Compound, Space group, System, Functional, Remark, Result, measured
K2NaCl3, P-3m1, "Se substituting for Cl (next to 6 K), under +1.5% of biaxial strain in the (0001) plane ({111} on the underlying cubic axes), 8.33% Se", BLYP, -, cell spin magnetic moment 1 μB; maximum atom-resolved spin moment 0.693 μB, -
Al2SeS, "P63mc, no. 186", "free-standing 2D crystal, 3 monolayers", HSE06@PBE, -, computed band-gap energy 2.20 eV, -
TaNbN2, "P-3m1, no. 164", "neutral N vacancy (next to 3 Nb and 3 Ta), 32-atom simulation cell, with respect to the elemental phases", PET-OMat-S (machine-learned potential), -, formation energy 2.08 eV, -
(11-20) TiMoN2 surface, "P-6m2, no. 187", 8.6 Å slab, DFT (PBEsol), -, surface formation energy 2.37 J/m2, -
(10-10) Al5GaAs6 surface, "P31m, no. 157", 6.1 Å slab, DFT (PBE), -, computed band-gap energy 0.92 eV, -
Cs2SnCl2I4, I4/mmm, -, SevenNet-l3i5+D3(BJ) (machine-learned potential), -, average volume per atom 39.8 Å³/atom, -
(111) antifluorite Rb2Se surface, "Fm-3m, no. 225", 13.8 Å slab, PBE+D3(BJ), -, surface formation energy 0.23 J/m2, -
(010) KYC4 surface, "C2/m, no. 12", 5.8 Å slab, DFT (PBE), -, surface formation energy 0.68 J/m2, -
TiMo3Fe8, "P3m1, no. 156", -, DFT-LDA, -, DOS within ~0.4 eV of EF 1.399 states/eV per atom, -
ecandrewsite (ZnTiO3), -, "neutral O vacancy, 40-atom simulation cell, with respect to the elemental phases", AM05, doubtful: it includes the strain energy of another functional's geometry, formation energy 5.14 eV, -
4H-CdI2, -, "free-standing 2D crystal, 3 monolayers", DFT-LDA, -, conduction band minimum below the vacuum level 4.20 eV, -
Hf2CoNi3Si4, "Cm, no. 8", -, PET-OMat-S (machine-learned potential), -, lowest zone-center optical phonon frequency (negative if imaginary) 86.76 cm-1, -
(10-10) D019 MoCo3 surface, -, 4.4 Å slab, r2SCAN+rVV10, doubtful, DOS within ~0.2 eV of EF 0.837 states/eV per atom; spin polarization near EF -44.11 %; maximum atom-resolved spin moment 1.891 μB, -
ZrSe2, -, free-standing 2D crystal, DFT (PBEsol), -, IP 5.69 eV, -
Mg3Cd, -, "(0001) film, about 10 Å thick, with Au for the outermost Cd", optB86b-vdW, doubtful, DOS within ~0.2 eV of EF 0.422 states/eV per atom, -
RbCu4S3, "P4/mmm, no. 123", "neutral Cu vacancy, 32-atom simulation cell, with respect to the elemental phases", PET-OMAD-S (machine-learned potential), -, formation energy 0.27 eV, -
TaNbAsP, Imm2, -, DFT (PBE), -, lowest zone-center optical phonon frequency (negative if imaginary) 133.3 cm-1, -
tetragonal SiS2, "I-42d, no. 122", -, DFT (PBEsol), -, computed band-gap energy 2.90 eV, -
YCI, -, "Cl at the C position in a sheet, 12.5% Cl substitution", DFT (PBE), -, DOS within ~0.4 eV of EF 0.280 states/eV per atom, -
MgCd2ZnO4, "P3m1, no. 156", "neutral O vacancy (next to 1 Cd and 3 Mg), 32-site supercell", DFT (PBEsol), -, mean radial shift ⟨Δr⟩ of the defect's first neighbours (negative if inward) -0.032 Å; greatest distance moved by any host atom 0.378 Å, -
NiCu2Al4, "R3m, no. 160", "neutral Ni-on-Al antisite (site 3 of 4), 28-site supercell", DFT (PBE), -, DOS within ~0.4 eV of EF 0.466 states/eV per atom, -
Zr3Cu3AuPb2, "P-62m, no. 189", -, DFT (PBEsol), -, average volume per atom 18.5 Å³/atom, -
Ga2AsSb, "P3m1, no. 156", -, DFT (r2SCAN), -, length of lattice vector a 4.163 Å; lattice constant c 6.876 Å, -
BiSbS3, Cm, "sheet, 2 layers", PBEsol+D3, doubtful, IP 5.80 eV, -
(0001) B6P surface, "R-3m, no. 166", 7.9 Å slab, hybrid DFT (HSE06), -, computed band-gap energy 2.11 eV, bulk B6P (R-3m): band gap 3.35 eV
VMnB2, "Amm2, no. 38", -, DFT (PBE), doubtful: it includes the strain energy of another functional's geometry, ΔEf -0.66 eV atom⁻¹, -
NaCrSe2, "R-3m, no. 166", "Te at the Se position, 1/14 substitution", DFT (r2SCAN), -, length of lattice vector a 3.785 Å; lattice constant c 20.43 Å; average distance from the impurity site to the 3 nearest atoms 2.713 Å; ΔV_atom/V_atom 1.936 %, -
Mg2AsI, R3m, "(11-20) surface, 8.8 Å film", DFT (PBE), -, mean nearest-neighbour distance 2.609 Å; z_max − z_min of the slab's atomic positions 7.435 Å; shortest nearest-neighbor distance 2.469 Å, -
HfWN2, "P3, no. 143", "neutral W-on-Hf antisite (6-fold site), 36-site supercell", DFT (PBE), -, DOS within ~0.4 eV of EF 0.274 states/eV per atom, -
InGaSSe, R3m, "sheet, 3 layers", PBE+D3(BJ), -, directional harmonic mean hole mass ⟨1/mh*⟩⁻¹ 1.845 mₑ, -
Mo6C5, C2/m, "(110) surface, 4.4 Å film", DFT (PBEsol), -, computed band-gap energy 0.00 eV, -
InGaAl2O6, "P-3m1, no. 164", -, DFT (PBEsol), -, length of lattice vector a 3.162 Å; lattice constant c 11.82 Å; crystallographic density Dx 5.425 g/cm^3; mean nearest-neighbour distance 1.915 Å; shortest nearest-neighbor distance 1.826 Å, -